trigonal Sc3GaAl2N6 (P-3m1, trigonal), on the lattice of Sc3InAl2N6 / SCAN0 / theoretical smallest direct gap: 4.243 eV
inverse Heusler Fe2CoSi (F-43m, cubic) / BEEF-vdW (remark: without LO-TO splitting) / highest zone-center phonon frequency: 328 cm-1
orthorhombic AgSbO2 (Pnma, orthorhombic) / DFT (r2SCAN) / bulk modulus: 19 GPa
TaTiNbAu (P4mm), on the lattice of HfTiNbAu / DFT (PBEsol) (remark: without LO-TO splitting) / highest zone-center phonon frequency: 239 cm-1
cubic LiNbOsPb (F-43m, cubic), on the lattice of LiNbOsSn / DFT (PBEsol) / lowest optical phonon at the zone centre (negative if imaginary): 162.6 cm⁻¹ / mean electronic relative permittivity: 27.11 / long-wavelength refractive index (mean over directions): 5.206 / birefringence (extraordinary less ordinary index): 0.000
Ti3Mo2Pt (P4/mmm), at 4 GPa / DFT (r2SCAN) (remark: without LO-TO splitting) / highest zone-center phonon frequency: 308 cm-1
monoclinic Fe3Ni5 (P2/m, monoclinic) / EAM (force field) / shear modulus (Hill average): 60.47 GPa / Young's modulus (Hill average): 159.8 GPa / highest zone-centre vibration of the computed cell: 307.5 cm⁻¹ / Poisson's ratio (Hill average): 0.322 / longitudinal speed of sound in a polycrystal: 5.182 km/s / transverse speed of sound in a polycrystal: 2.658 km/s
tetragonal Mg2CdZnSe4 (P-4m2, tetragonal) / MACE-MPA-0 (machine-learned potential) / elastic constant C44: 25.01 GPa / Poisson's ratio (Hill average): 0.329 / longitudinal speed of sound in a polycrystal: 4.098 km/s / transverse speed of sound in a polycrystal: 2.067 km/s / elastic Debye temperature: 230.1 K
tetragonal Ir2MnAl (P4/mmm, tetragonal) / HSE03 / volume: 14 Å³/atom
tetragonal lead(IV) sulfide (I4/mcm, tetragonal), +3.6% uniaxial strain along [100] / DFT (r2SCAN) / theoretical smallest direct gap: 1.047 eV
rhombohedral CdSnBr6 (R-3, rhombohedral) / DFT (r2SCAN) (remark: without LO-TO splitting) / highest zone-center phonon frequency: 193 cm-1
tetragonal AgGa2Ge (P4/mmm, tetragonal) / DFT (r2SCAN) (remark: doubtful: it relaxed to a cell whose proportions differ from the given one's by over 8%) / elastic constant C13: 68.84 GPa / elastic constant C33: 87.94 GPa / elastic constant C44: 1.96 GPa / Drude plasma energy (mean over directions): 9.358 eV / Drude plasma energy (in the basal plane): 9.154 eV / Drude plasma energy (along c): 9.752 eV
tetragonal LiBeAs (P4/nmm, tetragonal), -1.5% biaxial strain in the (100) plane / r2SCAN+D3(BJ) / volume: 14 Å³/atom; vs experiment: unstrained LiBeAs (P4/nmm): volume 14.57 Å³/atom (diffraction)
triclinic Cd4Zn2Se2TeS3 (P1, triclinic) / Stillinger-Weber (force field) / bulk modulus: 62 GPa
TaW2Ti2 (I4/mmm) / MACE-MPA-0 (machine-learned potential) (remark: without LO-TO splitting) / highest zone-center phonon frequency: 213 cm-1
rhombohedral HgHfCl6 (R-3, rhombohedral), +1.5% uniaxial strain along [0001] / PET-OMat-S (machine-learned potential) / energy relative to the unstrained cell: 0.575 meV/atom / uniaxial stress, positive in tension: 0.447 GPa